DFT results

Q: What does LDA give for KLiBe2As2 (P-3m1)?
A: The calculated E$_g$ (direct) is 1.358 eV.

Task: estimate the r2SCAN result for LaYRu$_2$Si$_2$ (No. 99).
Answer: ρ × λ parallel to the c axis 16.17 10⁻¹⁶ Ω m²

Task: estimate the r2SCAN result for KNaTiF$_6$ (No. 149) (+2% biaxial strain parallel to (10$\bar{1}$0)).
Answer: calculated E$_g$ (direct) 5.640 eV

Q: What does optPBE-vdW give for BaLaNi$_2$Bi$_2$ (No. 164)?
A: The calculated energy band gap is 0.00 eV.

Task: estimate the r2SCAN result for ilmenite-type zinc metasilicate (No. 148).
Answer: formation energy from the elements -2.41 eV/atom
As measured, ZnSiO3 (phase not stated) has a formation enthalpy of -1232 kJ/mol, or -2.554 eV/atom (298 K).

Q: What does PBEsol give for Cs$_2$AgTlF$_6$ (No. 225)?
A: The formation energy from the elements is -2.09 eV/atom.

Q: What does GFN1-xTB (tight binding) give for zinc-blende Si$_{0.5}$Ge$_{0.5}$?
A: The volume is 23.1 Å³/atom.

Q: What does PBEsol give for Ge$_2$PtS$_2$Te (No. 156)?
A: The volume is 19.3 Å³/atom.

Q: What does r2SCAN+D3(BJ) give for K4Se3S (P3m1)?
A: The formation energy from the elements is -1.14 eV/atom.

Q: What does r2SCAN give for Au3Cu (Pm-3m) (+2.4% shear strain between [110] and [001])?
A: The lowest optical phonon frequency at Γ (imaginary shown as negative) is 75.78 cm⁻¹.

Task: estimate the PBEsol result for Rb2PdHg2Cl8 (C2/m).
Answer: volume 27.6 Å³/atom
In experiments on Rb2PdHg2Cl8 (C2/m), the volume is 27.85 Å³/atom (diffraction).

Q: What does r2SCAN give for bixbyite gallium(III) oxide (under 3 GPa)?
A: The lowest optical phonon frequency at Γ (imaginary shown as negative) is 147.2 cm⁻¹, the mean clamped-ion dielectric constant is 3.888, the directionally averaged long-wavelength refractive index is 1.972 and the birefringence (n$_e$ − n$_o$) is 0.000.
As measured, Ga2O3 (C2/m) at ambient pressure has a refractive index of 1.92 (at 589 nm). As measured, Ga2O3 (β, C2/m) at ambient pressure has an electronic permittivity of 3.57.

Task: estimate the vdW-DF result for K$_3$BAsP (No. 9).
Answer: directional harmonic mean hole mass ⟨1/m$_h$*⟩⁻¹ 1.185 m_e and mixing enthalpy with respect to C2/c K$_3$BP$_2$ and C2/c K$_3$BAs$_2$ 0.245 meV/atom

Q: What does r2SCAN give for FeZn (Pm-3m)?
A: The total magnetic moment per atom is 1.38 μB per atom.

Q: What does MACE-MPA-0 (machine-learned potential) give for Ba$_2$SnPbO$_6$ (No. 12)?
A: The Θ$_D$ (elastic) is 330.6 K.

Q: What does r2SCAN give for NbRu$_3$Si$_4$ (No. 146)?
A: The volume is 13.7 Å³/atom.

Q: What does optB88-vdW give for Mo6SnPt (Pm-3)?
A: The isotropic shear modulus μ (Hill approximation) is 86.07 GPa, the modulus of elasticity (Hill average) is 230.2 GPa, the maximum phonon frequency at Γ (simulation cell) is 240.1 cm⁻¹, the Poisson's ratio ν$_H$ in the Hill approximation is 0.337, the v$_L$ (polycrystal) is 5.569 km/s and the shear sound speed (polycrystalline) is 2.761 km/s.

Task: estimate the HSE06 result for Co4GaAlSn2 (Pmmm).
Answer: DOS near E$_F$ (about ±0.2 eV) 0.235 states/eV per atom, spin polarisation near the Fermi level -17.61 % and largest on-site spin moment 1.113 μ_B

Task: estimate the HSE06 result for Ba$_2$ZnTe$_2$F$_2$ (No. 115).
Answer: lattice parameter along the a axis 4.424 angstrom, unit cell dimension c 9.660 angstrom, volumetric mass density 5.561 g cm⁻³ and avg. NN distance r$_{NN}$ 2.680 angstrom

Q: What does rev-vdW-DF2 give for ZrS3 (P21/m) (-1.2% biaxial strain in the (001) plane)?
A: The volume is 20.4 Å³/atom.

Q: What does PBEsol give for GeIrF$_6$ (No. 148)?
A: The calculated energy band gap is 0.00 eV.

Task: estimate the PBEsol result for CuAuZnGeSe$_4$ (No. 82).
Answer: lowest optical phonon frequency at Γ (imaginary shown as negative) 23.76 cm⁻¹

Q: What does HSE06 give for RbLiTe (P4/nmm)?
A: The calculated energy band gap is 3.08 eV.

Q: What does MS-PBEl give for MgZnCdHgSe$_4$ (No. 82)?
A: The formation energy from the elements is -0.67 eV/atom.